* Ga8Te3Se3S2 [Pm], neutral Te vacancy (site 2 of 3), 32-atom cell, from the pure elements: PET-OMat-S (machine-learned potential) (remark: doubtful: it includes the strain energy of another functional's geometry) formation energy 1.84 eV
* TiTaO4 [I4_1md, No. 109]: MACE-MPA-0 (machine-learned potential) volume 11.5 Å³ per atom
* tetradymite-type Bi2Se2Te, free-standing 2D crystal, 3 layers: HSE06@PBE electron affinity 4.62 eV
* β-tungsten silicide, neutral H_i defect, 27-atom cell: DFT-PBE largest shift of a host atom 0.157 Å
* AlIn3Se4, Zn_In defect (site 2 of 3) in a sheet, 1 in 9: DFT-PBEsol calculated widest gap near the Fermi level 1.550 eV, calculated gap between filled and empty levels 0.000 eV
* Zr2CN [P4/mmm, No. 123], O_N defect, 1 in 8: DFT-PBE substitution energy -1.75 eV
* titanium diarsenide [Pnnm, No. 58]: PET-MAD-S 1.6 (machine-learned potential) volume 17.3 Å³ per atom
* LiHS [Pmc21]: DFT-r2SCAN (remark: doubtful) lattice constant a 6.088 Å; vs lab value: a = 6.149, b = 3.938, c = 7.834 Å (diffraction, on the paper's own axes)
* Be2Si2As3P [Pm, No. 6], neutral Be_As defect (site 1 of 3), 32-atom cell, from the pure elements: MACE-MPA-0 (machine-learned potential) formation energy 3.01 eV
* (010) Pt2SSe3 surface [Cm, No. 8], 7.4 Å film: DFT-PBEsol work function 5.31 eV
* HfCoNiSi2 [C2/m, No. 12]: DFT-PBEsol density of states within about 0.2 eV of the Fermi level 0.666 states/eV per atom
* Bi4Sn3GeO14 [R-3m, No. 166]: DFT-PBE volume 13.7 Å³ per atom
* HfTi3 [Pmmm], (110) surface, 4.9 Å film: DFT-PBE mean distance to the nearest neighbour 2.657 Å, distance between the film's outermost nuclei 2.693 Å, shortest distance between two atoms 2.573 Å
* TiMo3Se3Te5 [P3m1, No. 156], Bi_Se defect (site 3 of 3), 1 in 9: rev-vdW-DF2 density of states within about 0.4 eV of the Fermi level 0.341 states/eV per atom
* K4ZnAsP [R3m, No. 160]: DFT-PBEsol formation energy -0.43 eV per atom
* Na3CuI4 [P-43m, No. 215]: DFT-PBEsol formation energy -1.04 eV per atom
* IrCo2 [P-3m1], (11-20) surface, 5.3 Å film: DFT-PBE work function 4.74 eV
* LuSi2NbO8 [I-4m2], Fe substituting for Si (site 1 of 2), 1 in 6: DFT-PBE (remark: doubtful) net spin moment of the cell 4 μB
* Na3SbO3 [I-43m, No. 217], neutral Va_O defect, 28-atom cell: DFT-PBEsol largest shift of a host atom 0.230 Å
* Li4SO [P4/mmm, No. 123]: MS2 (remark: doubtful: the cell and its end members may not have kept one structure) energy of mixing from Li2O and Li2S in the Fm-3m structure 124.7 meV/atom
* InGaSbAs [R3m, No. 160], Sn_In defect, 1 in 7: DFT-PBEsol (remark: doubtful) density of states within about 0.4 eV of the Fermi level 0.179 states/eV per atom
* (11-20) Rb2PtC2 surface [P-3m1, No. 164], 5.5 Å film: DFT-PBEsol ionization energy 1.21 eV
* Sb4S3SeTe2 [Pm, No. 6], free-standing 2D crystal, 3 layers: r2SCAN+D4 (remark: doubtful) electron affinity 4.40 eV
* ZnHg3Cd4Te8 [C2, No. 5]: PET-OMat-S (machine-learned potential) volume 35.7 Å³ per atom